First-principles data

Crystal  Space group  System  Theory  Atomic volume [Å³/atom]  observed
Na$_{2}$TiCrSe$_{4}$  P2/m  -  TM  20.6  -
Ca$_{2}$CdZn$_{3}$Te$_{6}$  P3m1  -  DFT-LDA  32.3  -
CdPtNiZn  I$\bar{4}$m2  -  r²SCAN  14.5  -
HfTa2N  P4/nmm  -  HSE  15.1  -
Sn5SSe3Te  R3m  -0.75% uniaxial strain along [0001]  SevenNet-l3i5 (machine-learned potential)  28.4  -
bct In  -  -  vdW-DF-C09  26.4  volume = 25.49 Å³/atom (diffraction)
TiWNiAl  F$\bar{4}$3m  -  GGA-PBEsol  14.0  -
PNSe  I212121  -  GGA-PBEsol  19.3  -
GdRbS$_{2}$  R$\bar{3}$m  -  r²SCAN  28.1  volume = 27.92 Å³/atom (293 K, diffraction)
RhCu2Al3  P4/mmm  -  PET-OMat-S (machine-learned potential)  13.4  -
La$_{2}$TlTe  Cmcm  -  r²SCAN+D4  33.5  -
Ta$_{2}$Sn$_{2}$S$_{7}$Se  P3m1  +1.5% uniaxial deformation along [11$\bar{2}$0]  r²SCAN+D3(BJ)  21.7  -
C15 TaV2  Fd-3m  +1.6% biaxial strain in the (111) plane  HISS  14.7  unstrained TaV2 (Fd-3m): volume = 15.29 Å³/atom (diffraction)
NiCoO$_{2}$  R$\bar{3}$m  biaxially strained by +2.4% in the (0001) plane  optB88-vdW  10.0  -
Zr$_{3}$SSe$_{5}$  P3m1  at 1 GPa  PET-OMAD-S+D3(BJ) (machine-learned potential)  21.7  -
TiMo$_{2}$Pt$_{2}$Al$_{3}$  P4mm  -  HISS+SOC  14.9  -